DFT results

r2SCAN gives MgCr2S4 [Fd-3m] a largest site-resolved magnetic moment of 2.80 Bohr magnetons, a magnetization of 0.53 T and a ferromagnetic stabilization energy relative to the lowest competing magnetic order of 9 meV per magnetic atom.
PBE gives CrSbS$_{8}$ [P1] a largest site-resolved magnetic moment of 2.46 Bohr magnetons, a magnetization of 0.00 T and a ferromagnetic stabilization energy relative to the lowest competing magnetic order of -76 meV per magnetic atom.
PBEsol predicts that ZrVF$_{6}$ [Fm$\bar{3}$m] has a largest site-resolved magnetic moment of 2.08 Bohr magnetons, a magnetization of 0.00 T and a ferromagnetic stabilization energy relative to the lowest competing magnetic order of -18 meV per magnetic atom.
r2SCAN predicts that GdRhSi$_{3}$ [I4mm] has a largest site-resolved magnetic moment of 7.05 Bohr magnetons, a magnetization of 0.00 T, an abs(P(E$_{F}$)) of 0.0 % and a ferromagnetic stabilization energy relative to the lowest competing magnetic order of -7 meV per magnetic atom.
r2SCAN gives trimanganese diphosphide [P$\bar{4}$m2] a largest site-resolved magnetic moment of 4.14 Bohr magnetons, a magnetization of 0.64 T and a ferromagnetic stabilization energy relative to the lowest competing magnetic order of -253.1 meV per magnetic atom.
r2SCAN+U predicts that CsNiAsO$_{4}$ [R$\bar{3}$] has a largest site-resolved magnetic moment of 1.72 Bohr magnetons, a magnetization of 0.00 T and a ferromagnetic stabilization energy relative to the lowest competing magnetic order of -5 meV per magnetic atom.
r2SCAN+rVV10 gives ScCrN$_{2}$ [R$\bar{3}$m] a largest site-resolved magnetic moment of 2.30 Bohr magnetons, a magnetization of 0.00 T and a ferromagnetic stabilization energy relative to the lowest competing magnetic order of -144 meV per magnetic atom.
r2SCAN gives Gd$_{2}$Pt$_{2}$In [P4/mbm] a largest site-resolved magnetic moment of 7.05 Bohr magnetons, a magnetization of 0.00 T, an abs(P(E$_{F}$)) of 0.0 % and a ferromagnetic stabilization energy relative to the lowest competing magnetic order of -4 meV per magnetic atom.
r2SCAN predicts that KRuO$_{3}$ [P6$_{3}$/mmc] has a largest site-resolved magnetic moment of 1.26 Bohr magnetons and a magnetization of 0.00 T.
r2SCAN+U+rVV10 gives Mn2OI2 [I4/mmm] a largest site-resolved magnetic moment of 4.06 Bohr magnetons, a magnetization of 0.00 T and a ferromagnetic stabilization energy relative to the lowest competing magnetic order of -110 meV per magnetic atom.
r2SCAN predicts that CeRhGe3 [I4mm] (remark: the magnetic order is undecided) has a largest site-resolved magnetic moment of 0.96 Bohr magnetons, a magnetization of 0.00 T, an abs(P(E$_{F}$)) of 0.0 % and a ferromagnetic stabilization energy relative to the lowest competing magnetic order of -3 meV per magnetic atom. Experimentally, it has an ordered moment of 0.45 μB (for Ce, the amplitude of a spin-density wave, at 1.5 K, by neutron diffraction, on a powder).
r2SCAN gives Yb$_{7}$Pb$_{3}$H$_{2}$ [I4/mmm] a largest site-resolved magnetic moment of 0.15 Bohr magnetons, a magnetization of 0.01 T, an abs(P(E$_{F}$)) of 60 % and a ferromagnetic stabilization energy relative to the lowest competing magnetic order of 0.0 meV per magnetic atom.
r2SCAN predicts that CsFe$_{2}$Sb$_{2}$ [Cmcm] has a largest site-resolved magnetic moment of 3.08 Bohr magnetons, a magnetization of 0.00 T, an abs(P(E$_{F}$)) of 0.0 % and a ferromagnetic stabilization energy relative to the lowest competing magnetic order of -195 meV per magnetic atom.
r2SCAN gives Fe$_{2}$Co$_{4}$ZnAs [P4/mmm] a largest site-resolved magnetic moment of 3.02 Bohr magnetons, a magnetization of 1.41 T, an abs(P(E$_{F}$)) of 54 % and a ferromagnetic stabilization energy relative to the lowest competing magnetic order of 244 meV per magnetic atom.
r2SCAN+rVV10 predicts that TcI$_{2}$Cl$_{2}$ [P2/c] has a largest site-resolved magnetic moment of 1.89 Bohr magnetons, a magnetization of 0.00 T and a ferromagnetic stabilization energy relative to the lowest competing magnetic order of -45 meV per magnetic atom.
r2SCAN predicts that tetragonal copper(II) ferrite has a largest site-resolved magnetic moment of 3.74 Bohr magnetons and an abs(P(E$_{F}$)) of 0.0 %.